- MnPt5P (space group P4/mmm): LAK DOS within ~0.4 eV of E_F 0.387 states/eV per atom, electron spin polarization in an energy window around E_F 14.27 %, highest spin magnetic moment among all atomic sites 4.170 μ_B; vs experiment: ordered moment = 3.051 μB (for Mn, 9 K, powder neutron diffraction)